Simulation summary

Hf$_{2}$S$_{3}$Se in No. 8, sheet, thickness of 2 layers by DFT-LDA (remark: doubtful) => electron affinity χ 5.46 eV
tungstenite (WS$_{2}$) in No. 194, sheet, thickness of 3 layers by HSE06@PBE => electron affinity χ 3.63 eV [measured: WS2 (R3m): electron affinity = 3.62 eV (film, 1 layer, inverse photoemission with UPS)]
potassium yttrium sulfide KYS$_{2}$ in No. 166, (11$\bar{2}$0) facet, 4.1 Å slab by revPBE => electron affinity χ 2.06 eV
SrAuBi in P63/mmc, (11-20) surface, 4.9 Å film by DFT (PBE) => electron affinity χ 3.12 eV
potassium zinc phosphide K$_{4}$ZnP$_{2}$ in No. 166, (11$\bar{2}$0) facet, 8.4 Å slab by HSE06@PBE => electron affinity χ 2.31 eV
tin silicide Sn$_{3}$Si in No. 156, (11$\bar{2}$0) facet, 8.8 Å film with H-terminated surfaces by DFT (PBE) => electron affinity χ 3.72 eV
cadmium mercury zinc chloride CdHgZn$_{2}$Cl$_{8}$, sheet by HSE03 => electron affinity χ 4.59 eV
rhombohedral Bi$_{2}$Se$_{3}$ in No. 166, sheet, thickness of 3 layers by r2SCAN+D3(BJ) => electron affinity χ 5.05 eV
SrFI in No. 129, sheet, layer number N = 1 by r2SCAN+D4+SOC => electron affinity χ 1.88 eV
orthorhombic SnCd$_{2}$O$_{4}$(010), 5.0 Å slab by DFT (PBEsol) => electron affinity χ 4.79 eV
ZnHgSeTe(11$\bar{2}$0) in No. 156, 12.9 Å slab by PBEsol+D3(BJ) => electron affinity χ 4.62 eV
magnesium zinc chloride MgZnCl$_{4}$ in No. 12, sheet, thickness of 2 layers by DFT-LDA => electron affinity χ 3.84 eV
Bi$_{2}$Sb$_{4}$Se$_{2}$Te$_{7}$ in No. 12, sheet, layer number N = 1 by PBE+D3(BJ) => electron affinity χ 4.36 eV
mercury zinc telluride Hg$_{2}$ZnTe$_{3}$ in No. 44, (010) facet, 6.9 Å slab by HSE06 hybrid DFT => electron affinity χ 3.76 eV
lead tungsten sulfide PbWS$_{4}$ in No. 88, (001) facet, 7.8 Å slab by DFT (PBEsol) => electron affinity χ 5.14 eV
Bi$_{5}$SbTe$_{9}$, sheet by rev-vdW-DF2 => electron affinity χ 4.58 eV